oP10-CrB4: calculated and measured properties

Bulk modulus: calculated: hybrid DFT (HSE06) 300 GPa; DFT (r2SCAN) 282 GPa; DFT-PBE 270 GPa; PET-OMAD-S (machine-learned potential) 263.4 GPa; r2SCAN+rVV10 285 GPa; MACE-MPA-0 (machine-learned potential) 327.6 GPa; DFT-PBEsol 284.5 GPa; the RPA on the bulk modulus (on r2SCAN's orbitals) 253 GPa | experiment: 230 GPa (powder, high-pressure X-ray diffraction); 232 GPa
Density: calculated: DFT (r2SCAN) 4.34 g/cm³; DFT-PBE 4.3 g/cm³; r2SCAN+rVV10 4.35 g/cm³; DFT-PBEsol 4.383 g/cm³; revTPSS 4.38 g/cm³ | experiment: 4.25 g/cm³ (orthorhombic)